Task: estimate the r2SCAN meta-GGA result for chalcopyrite MgSnAs2 in I-42d.
Answer: average volume per atom 28 Å³/atom

Task: estimate the r2SCAN+D4 result for rhombohedral Sb2Te3 in R-3m.
Answer: average volume per atom 33 Å³/atom
In experiments on it, the volume is 31.97 Å³/atom (302 K, diffraction).

Q: What does HSE06 hybrid DFT give for K2BaMnV2O8 in P-3m1?
A: The average volume per atom is 15 Å³/atom.
Experiment gives it a volume of 15.02 Å³/atom (293 K, diffraction).